First-principles data

Calculations on Rb2MgGeS4 (I-42m) with HSE06 yield a volume of 26 Å³/atom.
In the lab, TiNi (P21/m) shows a volume of 13.69 Å³/atom (diffraction). With MS0, we obtain for rhombohedral TiNi (R3̄m, #166) a volume of 14 Å³/atom.
Calculations on tetragonal MgPd₅Cu₂ (I4/mmm, #139) with r2SCAN+rVV10 yield a volume of 14 Å³/atom.
With r2SCAN, we obtain for orthorhombic CsCoS₂ (Immm, #71) (biaxially strained by -0.75% in the (100) plane) a volume of 29 Å³/atom.
Calculations on Cs2LiYI6 (Fm-3m) (-1% uniaxial strain along [110]) with MS-PBEl yield a volume of 46 Å³/atom.
Experiment gives Ru (P63/mmc) a volume of 13.55 Å³/atom (diffraction). Calculations on Ru (Im-3m) with AM05 yield a volume of 14 Å³/atom.
With r2SCAN+D3(BJ), we obtain for 1T-ZrTe2 (P-3m1) a volume of 31 Å³/atom.
Calculations on orthorhombic Ba₃Ge₂Si₂ (Immm, #71) with PET-OMAD-S (machine-learned potential) yield a volume of 28 Å³/atom.